Formula, Space group, Case, Theory, Remark, Theoretical smallest direct gap [eV], measured
HfZr₂TiO₈, Cmm2, -3% biaxial strain in the (001) plane, HSE06, -, 4.409, -
zinc-blende gallium nitride, F4̄3m, +0.75% uniaxial strain along [001], PBE, -, 1.513, "unstrained GaN (zincblende, F-43m): band gap = 3.3 eV (0 K)"
HfZrN₂F₂, P4̄m2, -, revPBE, -, 3.555, -
In₂Al₄PAs₅, Cm, -, r2SCAN, -, 1.746, -
SrHgPbSe₃, P6̄, -, PBE, -, 0.889, -
ordered Sn₀.₂₅Si₀.₇₅O₂, Cmmm, -2.4% uniaxial strain along [001], HSE06, -, 5.994, -
chalcopyrite copper gallium diselenide, -, "+3% uniaxial strain along [110], other dimensions held", PBEsol+D3, doubtful: the gap is so narrow that the bands may be crossed or inverted, 0.106, unstrained CuGaSe2 (I-42d): band gap = 1.68 eV (bulk)
Al₅Ga₃Te₄Se₄, -, "two-dimensional crystal, -0.8% biaxial strain in its plane", HSE06@PBE, -, 1.836, -
geikielite (magnesium titanate), R3̄, -, HSE06, -, 5.326, band gap = 3.7 eV (geikielite)
ordered Si₀.₅Ge₀.₅, Cm, -, revTPSS, doubtful: the gap is so narrow that the bands may be crossed or inverted, 0.193, -
Ga₃Al₃NAs₅, Pmm2, -, HSE06@PBE, -, 1.196, -
In2AlP2As, P3m1, -, PBE, -, 0.703, -
HfNiSi, F4̄3m, -0.75% biaxial strain in the (001) plane, HSE06, -, 1.553, -
GeSb₂Se₂Te₂, -, "two-dimensional crystal, +1.2% biaxial strain in its plane", GLLB-SC, -, 0.861, -
KMnAs, P4/nmm, -, PBE, -, 0.741, -
zinc-blende aluminum antimonide, -, +3% biaxial strain in the (001) plane, r2SCAN, -, 1.598, "unstrained AlSb (F-43m): smallest direct gap = 2.22 eV (300 K, optical)"
chalcopyrite CuAlSe2, I-42d, -, HSE06, -, 2.270, "band gap = 2.7 eV (chalcopyrite, 298 K)"
rhenium nitride tetrachloride (ReNCl₄), I4, "+2.4% uniaxial strain along [001], other dimensions held", HSE06@PBE, -, 2.318, -
Al₂TaVO₈, Cm, on the lattice of Al2TaNbO8, PBE, -, 2.195, -
BeZnO2, Pmn21, -2% biaxial strain in the (001) plane, HSE06@PBE, -, 4.125, -
wurtzite indium arsenide, P6₃mc, +1% biaxial strain in the (11-20) plane, r2SCAN+D4, doubtful: the gap is so narrow that the bands may be crossed or inverted, 0.036, "InAs (wurtzite, P63mc): band gap = 0.48 eV (nanostructure, 10 K, polarized photocurrent spectroscopy)"
ordered Al₀.₅In₀.₅N, R3m, +2% biaxial strain in the (0001) plane, WC, -, 0.823, "Al0.5In0.5N (alloy, wurtzite, P63mc): optical gap = 2.56 eV (film, sputtered on sapphire, degenerate n-type 10^20-10^21 cm-3, Burstein-Moss shifted)"
cubic lanthanum aluminate, -, -, HSE06@PBE, -, 5.345, "LaAlO3 (R-3c): band gap = 5.6 eV (single crystal, optical measurement)"
GeSnS₂Se₂, -, "two-dimensional crystal, +2.4% uniaxial strain along a shortest lattice vector, other dimensions held", GLLB-SC, -, 1.285, -